Computed values

Task: estimate the HSE06+D3 result for HfZr3S8 (space group R-3m).
Answer: calculated bandgap 1.7 eV

Q: What does BLYP give for LiNaS2 (space group I-4m2, no. 119)?
A: The calculated bandgap is 1.5 eV.

Task: estimate the GGA-PBEsol result for La2P2SeS (space group Pnma, no. 62).
Answer: calculated bandgap 0.4 eV

Q: What does HISS give for a (101) thin film of Sn2Ni4Sr (about 8 Å thick, with Pd for the outermost Ni)?
A: The calculated bandgap is 0.0 eV.

Q: What does HSE give for the (100) surface plane of Ti2ZrScP2 (space group I4mm, no. 107) (3.7 Å film)?
A: The calculated bandgap is 0.0 eV.

Task: estimate the HSE result for Zn3AlMn4 (space group I4/mmm, no. 139).
Answer: calculated bandgap 0.0 eV

Q: What does HISS give for the (10-11) surface plane of RaAs2O6 (space group P-31m, no. 162) (10.4 Å film)?
A: The calculated bandgap is 5.8 eV.

Q: What does r²SCAN give for the (0001) surface plane of Nb5Ta2 (space group R-3m, no. 166) (6.6 Å film)?
A: The calculated bandgap is 0.0 eV.

Q: What does GGA-PBEsol give for the (100) surface plane of Ga5P3As2 (space group Imm2, no. 44) (7.8 Å film)?
A: The calculated bandgap is 1.1 eV.
Measurements on bulk GaAs0.4P0.6 (alloy, F-43m) find a band gap of 2.1 eV (300 K).

Task: estimate the GGA-PBEsol result for PbNiF6 (space group R-3, no. 148) (remark: doubtful: the gap is so narrow that the bands may be crossed or inverted).
Answer: calculated bandgap 0.1 eV

Q: What does HSE give for the (010) surface plane of Ga2SSe2 (space group Cm, no. 8) (7.5 Å film)?
A: The calculated bandgap is 3.2 eV.

Q: What does HISS give for the (11-20) surface plane of MnScCsBr6 (space group P312, no. 149) (13.6 Å film)?
A: The calculated bandgap is 4.7 eV.

Q: What does HISS give for the (0001) surface plane of Sn3Pd2 (space group P63/mmc, no. 194) (6.5 Å film)?
A: The calculated bandgap is 0.0 eV.

Q: What does HSE give for a (001) film of NdTe (about 10 Å thick, with Mn for the outermost Nd)?
A: The calculated bandgap is 0.0 eV.

Q: What does HISS give for the (100) surface of Zr2AuAg (space group I4/mmm) (10.6 Å film)?
A: The calculated bandgap is 0.0 eV.

Task: estimate the HSE result for the (110) surface of Cr2Rh3Zn (space group P4/mmm) (6.3 Å film).
Answer: calculated bandgap 0.0 eV

Q: What does r²SCAN give for a (100) film of TaCoNi2 (about 7 Å thick, with Fe for the outermost Co)?
A: The calculated bandgap is 0.0 eV.

Task: estimate the HSE03 result for TiPd3Zn2 (space group P4/mmm).
Answer: calculated bandgap 0.0 eV

Task: estimate the PBEsol+DMFT result for the (100) surface plane of Mo8Ti (space group C2/m, no. 12) (12.0 Å film).
Answer: calculated bandgap 0.0 eV

Q: What does HSE give for Ga3PtSr (space group Cmcm, no. 63)?
A: The calculated bandgap is 0.0 eV.

Task: estimate the HSE result for the (010) surface plane of Tl5F3Br2 (space group C2/m, no. 12) (6.4 Å film).
Answer: calculated bandgap 3.2 eV

Task: estimate the HSE result for the (001) surface plane of WLa2N4 (space group Fddd, no. 70) (13.1 Å film).
Answer: calculated bandgap 2.2 eV

Task: estimate the optB88-vdW result for the (110) surface of Zr5TiZn4 (space group P4/mmm) (9.2 Å film).
Answer: calculated bandgap 0.0 eV

Q: What does HSE give for the (100) surface plane of CrTiHf2N4 (space group I-4m2, no. 119) (8.8 Å film)?
A: The calculated bandgap is 0.0 eV.